DFT results

crystal; symmetry; case; functional; cell volume per atom [Å³ per atom]; experiment
rhombohedral ordered Cd0.5Zn0.5Se0.5Te0.5; R3m; (10-10)-plane biaxial strain: +2.4%; Stillinger-Weber (force field); 28.5; -
hexagonal CsMgCl3; P63/mmc; +0.5% biaxial strain in the (0001) plane; PBEsol+D3(BJ); 26.0; -
triclinic SbI3Cl8; P-1; uniaxial strain ∥ [100]: +0.5%; MACE-MPA-0+D3(BJ) (machine-learned potential); 33.0; unstrained SbI3Cl8 (P-1): volume = 31.29 Å³/atom (diffraction)
Zr2S3Se; P-6m2; -; PBE+D3(BJ); 22.3; -